Calculated properties

When unstrained Lu2C3N6 (R-3c) is measured, the highest zone-centre phonon is 2080 cm⁻¹ (infrared). DFT (r2SCAN) predicts that Lu2C3N6 in R-3c (+1.6% uniaxial strain along [1-100], other dimensions held) (remark: without LO-TO splitting) has an ω_max(Γ) of 2263 cm-1. DFT (r2SCAN) predicts that Au₃Zn₂Al in Cmmm (remark: without LO-TO splitting) has an ω_max(Γ) of 252 cm-1. DFT-PBEsol predicts that NbFe₂ in I4/mmm (remark: without LO-TO splitting) has an ω_max(Γ) of 262 cm-1. PET-OMat-S (machine-learned potential) predicts that Cu₂PbSeTe₂ in Cmc2₁ has a volume of 28.7 Å3/atom. DFT (r2SCAN) gives HfIr₂ in Cmmm a ΔHf of -0.92 eV atom⁻¹. WC gives Fe₅Co in P-62m (remark: doubtful: it includes the strain energy of another functional's geometry) an enthalpy of mixing ΔH_mix with respect to pure P63/mmc cobalt and P63/mmc iron of 20.72 meV atom⁻¹. r2SCAN+rVV10 predicts that NaCd₂InSe₃S in Cm (using the NaCd₂GaSe₃S cell parameters) has a calculated direct band gap of 1.584 eV. HSEsol predicts that Mg3ZnCd in Imm2 (at 0.5 GPa) has a volume of 20.5 Å3/atom. DFT-PBEsol gives LaSeO₃F in P-1 a compression modulus of 38 GPa. DFT (r2SCAN) predicts that cubic Hf₃N₄ in I-43d (remark: without LO-TO splitting) has an ω_max(Γ) of 703 cm-1. optB86b-vdW predicts that VFe2Ni in R-3m has a net magnetization of 1.08 μ_B/atom. HISS predicts that Ag₃AsSe₄ in P-43m (-0.8% isotropic strain within the (111) plane) has a volume of 26.2 Å3/atom. DFT-PBEsol gives BaSn₂Te₃ in P-3m1 (remark: without LO-TO splitting) an ω_max(Γ) of 133 cm-1. SCAN+rVV10 gives La2AsO2 in I4/mmm (on the lattice of Y2AsO2) a DOS near EF (about ±0.2 eV) of 0.215 states/eV per atom. optB88-vdW predicts that Ag₂InSnSb₂ in Cm (remark: doubtful: it includes the strain energy of another functional's geometry) has an enthalpy of mixing ΔH_mix from the Ima2 end members AgInSb and AgSnSb of -3.170 meV atom⁻¹. PBEsol+DMFT gives HfTaNbC₃ in P3m1 a maximum PM-phase persistent d-shell moment of 0.051 μB, a max. instantaneous d moment of 1.655 μB and a quasi-particle mass in units of the bare band mass of 1.023.